formula	symmetry	case	functional	remark	result	lab value
TlCu2TaS4	Ama2, No. 40	(001)-plane biaxial strain: -1.2%	PBEsol	-	cell parameter a 7.200 Å; b lattice parameter 17.75 Å; c 5.489 Å; density 6.064 g/cm³; mean NN distance 2.402 Å; minimum first-shell coordination distance d_min of Tl 3.151 Å	TlCu2TaS4 (Ama2): a = 7.387, b = 18.092, c = 5.523 Å (diffraction, on the paper's own axes)
PtPdTe4	P21/c, No. 14	ε_[001] = -1.2%, uniaxial	r²SCAN	-	cell parameter a 6.708 Å; b lattice parameter 6.692 Å; c 6.563 Å; density 9.154 g/cm³; mean NN distance 2.726 Å; minimum first-shell coordination distance d_min of Te 2.723 Å	-
Pb2SbTaO6	Pmm2, No. 25	-	rev-vdW-DF2	-	cell parameter a 3.961 Å; b lattice parameter 8.037 Å; c 5.110 Å; density 8.299 g/cm³; mean NN distance 2.068 Å	-
MoReS4	-	2D sheet	PBEsol	-	cell parameter a 3.082 Å; b lattice parameter 5.454 Å; mean NN distance 2.377 Å; z_max − z_min of the atomic positions 3.293 Å	-
Li2NiMn3O8	R-3m, No. 166	-	PBE	not the ground state	cell parameter a 5.771 Å; c 14.51 Å; density 4.350 g/cm³; mean NN distance 1.929 Å; minimum first-shell coordination distance d_min of Mn 1.909 Å; longest Mn bond length in the first coordination shell 1.952 Å	-
ordered CdSe0.5Te0.5	R3m, No. 160	(0001)-plane biaxial strain: -2.4%	PBE	-	cell parameter a 4.424 Å; c 22.63 Å; density 5.602 g/cm³; mean NN distance 2.710 Å; minimum first-shell coordination distance d_min of Cd 2.669 Å; longest Cd bond length in the first coordination shell 2.853 Å	-
CuZn4	C2/m, No. 12	ε_[100] = +2%, uniaxial	PBE	-	cell parameter a 16.97 Å; b lattice parameter 2.728 Å; c 6.405 Å; density 7.617 g/cm³; mean NN distance 2.622 Å; minimum first-shell coordination distance d_min of Cu 2.606 Å	-
CoNiGeSi	Pmc21, No. 26	(100)-plane biaxial strain: -2.25%	PBE	-	cell parameter a 3.388 Å; b lattice parameter 5.773 Å; c 5.165 Å; density 7.176 g/cm³; mean NN distance 2.300 Å; minimum first-shell coordination distance d_min of Si 2.283 Å	-
R8 elemental silicon	R-3, No. 148	at p = 5 GPa	PBE	-	cell parameter a 9.299 Å; c 5.541 Å; density 2.697 g/cm³; mean NN distance 2.340 Å; minimum first-shell coordination distance d_min of Si 2.340 Å; longest Si bond length in the first coordination shell 2.412 Å	Si (diamond type, Fd-3m) at ambient pressure: density 2.33 g/cm³
Mg2SnSiO6	R3	-1.5% biaxial strain in the (0001) plane	PBE	-	cell parameter a 5.010 Å; c 13.89 Å; density 4.807 g/cm³; mean NN distance 1.885 Å; minimum first-shell coordination distance d_min of O 1.782 Å; longest O bond length in the first coordination shell 2.163 Å	-
ordered Sn0.625Si0.375	P-43m, No. 215	-	PBE	-	cell parameter a 6.213 Å; density 4.694 g/cm³; mean NN distance 2.674 Å	-
InGaAl2O6	Cm	-1% uniaxial strain along [100]	PBE	-	cell parameter a 12.12 Å; b lattice parameter 3.057 Å; c 6.104 Å; density 5.090 g/cm³; mean NN distance 1.890 Å; minimum first-shell coordination distance d_min of Ga 1.886 Å	-
NaEuZn2	P4/mmm, No. 123	at p = 1.5 GPa	PBE	-	cell parameter a 3.613 Å; c 7.206 Å; density 5.398 g/cm³; mean NN distance 3.112 Å; minimum first-shell coordination distance d_min of Zn 3.099 Å; longest Zn bond length in the first coordination shell 3.154 Å	-
CdGeO2Br2	Pmm2, No. 25	at p = 3 GPa	PBE+D3(BJ)	-	cell parameter a 3.384 Å; b lattice parameter 3.648 Å; c 8.658 Å; density 5.854 g/cm³; mean NN distance 2.171 Å; minimum first-shell coordination distance d_min of Cd 2.191 Å	-
TeSe	P4/mmm, No. 123	-	PBEsol	-	cell parameter a 4.194 Å; c 2.979 Å; density 6.547 g/cm³; mean NN distance 2.965 Å; minimum first-shell coordination distance d_min of Te 2.965 Å; longest Te bond length in the first coordination shell 2.979 Å	-
HfSnS2Te2	P3m1, No. 156	(0001)-plane biaxial strain: -1%	PBE+D3(BJ)	-	cell parameter a 3.755 Å; c 12.77 Å; density 6.566 g/cm³; mean NN distance 2.683 Å; minimum first-shell coordination distance d_min of Hf 2.532 Å; longest Hf bond length in the first coordination shell 2.532 Å	-
In6N2As3Sb	P3m1, No. 156	ε_[11-20] = -2%, uniaxial	LDA	-	cell parameter a 4.037 Å; c 20.44 Å; density 6.218 g/cm³; mean NN distance 2.386 Å; minimum first-shell coordination distance d_min of In 2.120 Å; longest In bond length in the first coordination shell 2.619 Å	-
ordered In0.6Al0.4As	Cm, No. 8	(001)-plane biaxial strain: +1.5%	r²SCAN	-	cell parameter a 14.09 Å; b lattice parameter 4.252 Å; c 10.26 Å; density 4.846 g/cm³; mean NN distance 2.540 Å; minimum first-shell coordination distance d_min of In 2.629 Å	-
Ca2ZrRuO6	I4/m, No. 87	at p = 1.5 GPa	PBEsol	-	cell parameter a 5.486 Å; c 7.993 Å; density 5.086 g/cm³; mean NN distance 2.065 Å; ⟨d_NN⟩ (Ca site, 12-fold coordination) 2.789 Å	-
Ba2GdRuO6	C2/m	-	PBE+U	-	cell parameter a 10.35 Å; b lattice parameter 5.983 Å; c 6.001 Å; interaxial angle β in the conventional cell 125.3 °	-
Pt3NiSi4	Pm	-	PBE	-	cell parameter a 5.502 Å; b lattice parameter 3.572 Å; c 5.942 Å; density 10.75 g/cm³; mean NN distance 2.390 Å; interaxial angle β in the conventional cell 90.20 °	-
hexagonal lanthanum trichloride	-	(0001)-plane biaxial strain: -1.6%	PBEsol	-	cell parameter a 7.308 Å; c 4.371 Å; density 4.029 g/cm³; mean NN distance 2.891 Å; minimum first-shell coordination distance d_min of Cl 2.891 Å; longest Cl bond length in the first coordination shell 2.925 Å	unstrained LaCl3 (P63/m): a = 7.478, c = 4.375 Å, density 3.86 g/cm³ (single crystal)
B2 TiZn	-	-	PBEsol	-	cell parameter a 3.099 Å; density 6.317 g/cm³; mean NN distance 2.684 Å; minimum first-shell coordination distance d_min of Zn 2.684 Å; longest Zn bond length in the first coordination shell 2.684 Å	a = 3.146 Å (B2 (CsCl type))
ordered InP0.8As0.2	I-4m2, No. 119	-	PBE	-	cell parameter a 4.246 Å; c 29.96 Å; density 4.753 g/cm³; mean NN distance 2.592 Å	-